## Li2AgSn2, (001) film, about 10 Å thick (on the ordered crystal's own axes), with Zn for the outermost Li
GGA-PBEsol results
remark: doubtful
D(E) averaged from about 0.2 eV below to about 0.2 eV above EF: 0.556 states/eV per atom

## PtTe, (10-10) film, slab thickness of about 7 Å
LDA results
remark: doubtful
D(E) averaged from about 0.2 eV below to about 0.2 eV above EF: 0.511 states/eV per atom

## PdTeSe (P213, cubic)
GGA-PBE results
D(E) averaged from about 0.4 eV below to about 0.4 eV above EF: 0.541 states/eV per atom

## 3R-WS2, sheet, 1-layer
PBE+D3(BJ) results
ionization energy: 5.7 eV
experiment: WS2 (R3m): ionisation energy 5.74 eV (film, 1 layer)

## Fe3Pt2Pd3Ni4 (P2/m, monoclinic), Co at the Pt position, sublattice concentration 1/4
GGA-PBEsol results
a: 5.236 Å
unit-cell edge length b: 3.636 Å
lattice constant c: 8.241 Å
average nearest-neighbor distance at the 12-coordinate dopant site: 2.561 Å
relative variation of the volume per atom: -1.725 %

## WGe2 (I4/mmm), (001) surface, 12.4 Å film
GGA-PBEsol results
remark: doubtful: it includes the strain energy of another functional's geometry
surface energy σ: 1.8 J/m²

## B3 ZnO, Au at the Zn position, sublattice concentration 1/16
GGA-PBE results
a: 4.656 Å
average nearest-neighbor distance at the 4-coordinate dopant site: 2.281 Å
relative variation of the volume per atom: 1.791 %

## Ti2TaVO8 (P1, triclinic)
GGA-PBEsol results
net spin moment: 0.2 Bohr magnetons per atom

## Li2MgTl (Fm-3m, cubic), Zn at the Tl position, 25% Zn substitution
GGA-PBEsol results
remark: doubtful
D(E) averaged from about 0.4 eV below to about 0.4 eV above EF: 0.348 states/eV per atom

## LaYCl6 (P-6, hexagonal)
GGA-PBE results
remark: doubtful: the cell and its end members may not have kept one structure
formation energy referenced to the P63/m phases of LaCl3 and YCl3: 15.87 meV atom⁻¹

## LaRhSi3 (I4mm), Pd substituting for Rh, 11.1% Pd
GGA-PBEsol results
D(E) averaged from about 0.4 eV below to about 0.4 eV above EF: 0.339 states/eV per atom

## InGaSe2 (R3m), sheet, 2 layers
HSE results
theoretical direct band gap: 1.894 eV

## Cs3P2Br7Cl2 (Cm, monoclinic)
r²SCAN results
harmonic mean of the directional hole effective masses: 1.159 mₑ
formation energy referenced to the P-3m1 phases of Cs3P2Cl9 and Cs3P2Br9: 1.871 meV atom⁻¹

## Ba2ScTaO6 (Pmm2, orthorhombic), N at the O position (site 1 of 5), sublattice concentration 1/24
GGA-PBEsol results
theoretical largest energy gap near the Fermi level: 1.529 eV
theoretical energy separation between the highest filled and lowest empty states: 0.000 eV
experiment: undoped Ba2ScTaO6 (Fm-3m): band gap 4.66 eV (powder, diffuse reflectance)

## Be2Zn3Se2Te3 (Cm, monoclinic)
GGA-PBE results
a: 7.101 Å
unit-cell edge length b: 4.111 Å
lattice constant c: 16.92 Å
mass density: 5.125 g/cm^3
nearest-neighbor distance averaged over all atoms: 2.429 Å
mean nearest-neighbor distance dNN(Se): 2.225 Å

## ordered Mo0.5W0.5Te2 (P-1, triclinic)
PBEsol0 results
theoretical largest energy gap near the Fermi level: 1.897 eV
theoretical energy separation between the highest filled and lowest empty states: 1.897 eV